Calculated properties

O3-NaCoO2 in R-3m by DFT-PBE -> calculated minimum direct energy gap 0.970 eV
Mg2SiO4 in Fd-3m, +2.4% uniaxial strain along [001] by HSE06@PBE -> calculated minimum direct energy gap 6.761 eV [experimental value: unstrained Mg2SiO4 (forsterite, Pnma): band gap = 8.7 eV (300 K, normal-incidence specular reflectance)]
cubic Mg2Si, ε_[001] = +3%, uniaxial by DFT-PBE (remark: doubtful: the gap is so narrow that the bands may be crossed or inverted) -> calculated minimum direct energy gap 1.644 eV [experimental value: unstrained Mg2Si (Fm-3m): smallest direct gap = 2.17 eV (roughly, at 77 K, by reflectivity)]
InAlN2 in R-3m, (0001)-plane biaxial strain: +2% by DFT-PBEsol -> calculated minimum direct energy gap 2.003 eV [experimental value: Al0.5In0.5N (alloy, wurtzite, P63mc): optical gap = 2.56 eV (film, sputtered on sapphire, degenerate n-type 10^20-10^21 cm-3, Burstein-Moss shifted)]
SiGe in P-6m2, (0001)-plane biaxial strain: +1.2% by PBE0 -> calculated minimum direct energy gap 1.630 eV
BaHI in P4/nmm, on the lattice of BaFI by DFT-PBE -> calculated minimum direct energy gap 2.859 eV
wurtzite CdTe by RPBE -> calculated minimum direct energy gap 0.646 eV [experimental value: CdTe (P63mc): band gap = 1.47 eV (film, UV-Vis absorption)]
CsAu in Pm-3m, under 3 GPa by PBE0 -> calculated minimum direct energy gap 1.779 eV
LiPN2 in I-42d, -1% uniaxial strain along [100] by HSE06@PBE -> calculated minimum direct energy gap 5.953 eV
ZnTe in F-43m, -1% biaxial strain in the (001) plane by PBE0 -> calculated minimum direct energy gap 2.916 eV [experimental value: unstrained ZnTe (F-43m): band gap = 2.26 eV (298 K)]
α-quartz SiO2 in P3_121, ε_[0001] = +1.2%, uniaxial by PBE+D3 -> calculated minimum direct energy gap 6.100 eV [experimental value: unstrained SiO2 (P42/mnm): optical gap = 8.75 eV (single crystal, 290 K, optical absorption threshold)]
NaNGeO in R3m by HSE06@PBE -> calculated minimum direct energy gap 1.613 eV
antifluorite Be2C, (001)-plane biaxial strain: -0.8% by WC -> calculated minimum direct energy gap 4.114 eV
K2Te in Fm-3m by DFT-PBE -> calculated minimum direct energy gap 2.197 eV
GeSiC2 in P-4m2, (100)-plane biaxial strain: +2% by GW (G0W0@PBEsol) -> calculated minimum direct energy gap 2.436 eV
zinc blende BAs, (111)-plane biaxial strain: -1.6% by DFT-PBEsol -> calculated minimum direct energy gap 2.987 eV [experimental value: unstrained BAs (zinc blende, F-43m): smallest direct gap = 4.12 eV (300 K, spectroscopic ellipsometry)]
zinc blende BeSe, under 4 GPa by GW (G0W0@PBE) -> calculated minimum direct energy gap 6.192 eV [experimental value: BeSe (zincblende, F-43m) at ambient pressure: smallest direct gap = 5.5 eV (direct gap at zone centre)]
rock salt SrS in Fm-3m, under 6 GPa by DFT-PBE -> calculated minimum direct energy gap 2.766 eV [experimental value: SrS (NaCl type, Fm-3m) at ambient pressure: smallest direct gap = 4.83 eV (single crystal, 2 K, direct gap at X point)]
KYTe2 in R-3m by LDA (VWN) -> calculated minimum direct energy gap 2.035 eV
Y2O2S in P-3m1, in the unit cell of La2O2S by HSE06@PBE -> calculated minimum direct energy gap 3.718 eV
LiInSe2 in R-3m by WC -> calculated minimum direct energy gap 1.012 eV [experimental value: LiInSe2 (Pna21): band gap = 2.83 eV (300 K, UV-vis-NIR transmission)]
rutile MgF2 in P4_2/mnm by GW (G0W0@PBE) -> calculated minimum direct energy gap 11.41 eV [experimental value: band gap = 12.2 eV]
ZnSe, under 1 GPa by GW (G0W0@PBE) -> calculated minimum direct energy gap 2.193 eV [experimental value: ZnSe (cubic, F-43m) at ambient pressure: band gap = 2.67 eV (300 K)]
LiBC in P6_3/mmc, ε_[1-100] = -0.5%, uniaxial by DFT-PBE -> calculated minimum direct energy gap 1.362 eV
cubic BaF2 by PBE+D3(BJ) -> calculated minimum direct energy gap 6.790 eV [experimental value: smallest direct gap = 11.0 eV (far-UV reflectance)]
InAl2P2As in I-4m2, on the lattice of GaAl2P2As by DFT-HSE06 -> calculated minimum direct energy gap 2.458 eV
InAlO3 in R3m by HSE06@PBE -> calculated minimum direct energy gap 4.167 eV
rock salt BaSe by HSE06@PBE -> calculated minimum direct energy gap 2.940 eV [experimental value: smallest direct gap = 3.66 eV (NaCl type, single crystal, 2 K, direct gap at X point)]
antiperovskite K3AuO by DFT-PBE -> calculated minimum direct energy gap 0.611 eV
In2AlN3 in P3m1 by HSE06+D3(BJ) -> calculated minimum direct energy gap 1.379 eV
wurtzite BeO by TPSS -> calculated minimum direct energy gap 7.468 eV [experimental value: band gap = 10.5 eV (300 K, average over anisotropy)]
LuInO3 in R-3c by DFT-PBEsol -> calculated minimum direct energy gap 1.305 eV